Computed values

Formula  Symmetry  System  Functional  Remark  Result  observed
CsCl-type TiRh  -  -  LAK  doubtful  mean Fermi speed 3.204 10⁵ m/s  -
Na2PO8Cl  P3  -  SevenNet-0 (machine-learned potential)  -  formation energy from the elements -1.05 eV atom⁻¹  -
niobium digermanide  Fddd  -  PET-OMAD-S (machine-learned potential)  -  formation energy from the elements -0.45 eV atom⁻¹  NbGe2 (P6222): formation enthalpy = -20.8 kcal/mol (298 K)
wurtzite gallium phosphide  -  -  DFT (PBE)  -  lattice parameter along the a axis 3.880 Å; unit cell dimension c 6.394 Å; mass per unit volume 4.012 g/cm³; nearest-neighbor distance averaged over all atoms 2.381 Å; smallest first-neighbour distance of phosphorus 2.381 Å; maximum distance from P to its first-shell neighbors 2.392 Å  GaP (P63mc): a = 3.839, c = 6.34 Å (nanostructure, powder X-ray diffraction); GaP (zincblende, F-43m): density = 4.15 g/cm³ (single crystal, X-ray density, X-ray diffraction)
antimony selenide  Pnma  -1.5% biaxial strain in the (100) plane  HSE06@PBE  doubtful  calculated band gap 1.13 eV  unstrained Sb2Se3 (Pnma): band gap = 1.2 eV (300 K)
Se1 Te1 Zn2  P3m1  -1% biaxial strain in the (10-10) plane  PET-OMAD-S (machine-learned potential)  -  energy difference ΔE with respect to the unstrained lattice 1.548 meV per atom; ⟨σ∥⟩ (tension positive) -1.000 GPa  -
CuAu-I ordered InGaAs2  P-4m2  -0.75% biaxial strain in the (001) plane  DFT (r2SCAN)  -  mean atomic volume 25.3 Å³ per atom  -
P1 Sn1 Ti2  P6_3/mmc  -  WC  -  DOS near EF (about ±0.2 eV) 0.785 states/eV per atom  -
F12 Pd1 Pt1 Rb4  R-3m  -  PET-MAD-S 1.6 (machine-learned potential)  -  C44 8.89 GPa  -
Ge1 O4 Si1  Cm  -  PET-MAD-S 1.6 (machine-learned potential)  -  mean atomic volume 18.5 Å³ per atom  -
Ca1 Mg2 Sb2  P-3m1  -  r2SCAN+D4  -  electron effective mass m* 0.31 m₀  -
antiperovskite Ca3SnO  Pm-3m  -0.75% biaxial strain in the (001) plane  MACE-MPA-0+D3(BJ) (machine-learned potential)  -  lowest zone-center optical phonon frequency (negative if imaginary) 119.2 cm⁻¹  -
Se3 Te1 W2  -  2D sheet, +0.8% biaxial strain in its plane  DFT (PBE)  -  electron effective mass m* 0.35 m₀  -
Li2TaNbO6  R3  -1% biaxial strain in the (0001) plane  DFT (PBE)  doubtful  electron effective mass m* 1.43 m₀  -
iron arsenide  F-43m  -  DFT-LDA  -  mass per unit volume 6.477 g/cm³; nearest-neighbor distance averaged over all atoms 2.216 Å; lattice parameter along the a axis 5.118 Å; mean distance d_avg of the 4 nearest atoms from the As site 2.216 Å  FeAs (Pnma): density = 7.83 g/cm³
Al2 Ga3 In1 N6  P3m1  -  rSCAN  doubtful: it includes the strain energy of another functional's geometry  formation energy from the elements -0.81 eV atom⁻¹  -
Ge3 Hf2 N8 Si1  Cm  -  AM05  -  calculated band gap 1.04 eV  -
B1 Co1 Mn1  Fmmm  -  DFT (PBE)  -  DOS near EF (about ±0.2 eV) 0.824 states/eV per atom; DOS spin polarization near EF 9.42 %; max. atomic spin moment ms 1.209 μ_B  -
Co1 Cu3 Ni2  Pmmm  -2% uniaxial strain along [010]  EAM (force field)  -  mean atomic volume 11.4 Å³ per atom  -
Ge1 Sc2 Se2 Te2  I-4m2  -3.6% biaxial strain in the (001) plane, other dimensions held  DFT (r2SCAN)  -  energy difference ΔE with respect to the unstrained lattice 37.61 meV per atom; ⟨σ∥⟩ (tension positive) -6.986 GPa  -
Pt1 S3 Se1 Sn1  -  2D sheet, +1.5% uniaxial strain along a shortest lattice vector  DFT (PBE)  -  calculated minimum direct energy gap 1.579 eV  -
In2 S1 Te1  Ima2  -1% uniaxial strain along [100]  MACE-MPA-0 (machine-learned potential)  doubtful: it relaxed to a cell whose proportions differ from the given one's by over 8%  energy difference ΔE with respect to the unstrained lattice 0.471 meV per atom; applied uniaxial stress (σ > 0 for tension) -0.469 GPa  -
Mo3 S3 Se5 W1  P3m1  +1.5% shear strain between [0001] and [1-100]  GFN1-xTB (tight binding)  doubtful: it relaxed to a cell whose proportions differ from the given one's by over 8%  calculated band gap 0.05 eV  -
In1 O3 Sc1  R3c  at 10 GPa  DFT (PBEsol)  -  electron effective mass m* 0.40 m₀  -
W2S3Te  Imm2  +0.5% uniaxial strain along [100]  rev-vdW-DF2  -  energy difference ΔE with respect to the unstrained lattice 0.302 meV per atom; applied uniaxial stress (σ > 0 for tension) 0.953 GPa  -
B5AlN6  R3  +2% uniaxial strain along [0001]  DFT-LDA  -  calculated minimum direct energy gap 5.297 eV  -
Ge3 Pt4 Si1  Pm  +1% biaxial strain in the (100) plane  DFT (r2SCAN)  -  mean atomic volume 16.3 Å³ per atom  -
Ca1 O6 Ru2 Zr1  R32  -  DFT (PBEsol)  -  DOS near EF (about ±0.2 eV) 0.568 states/eV per atom; DOS spin polarization near EF -39.06 %; max. atomic spin moment ms 0.681 μ_B  -
Ag1 Ga1 Y2  P4/mmm  -  LAK  -  DOS near EF (about ±0.2 eV) 0.590 states/eV per atom; mean Fermi speed 4.093 10⁵ m/s  -
Be3 Co1 Fe8 O16  P-4m2  -  PBE+U  -  max. atomic spin moment ms 4.280 μ_B  -
CdSO4  Cmcm  on the lattice of CaSO4  HSE06@PBE  -  calculated band gap 4.92 eV  -
RbLiCd2Cl6  P4/mmm  at 3 GPa  DFT (PBE)  -  calculated minimum direct energy gap 2.849 eV  -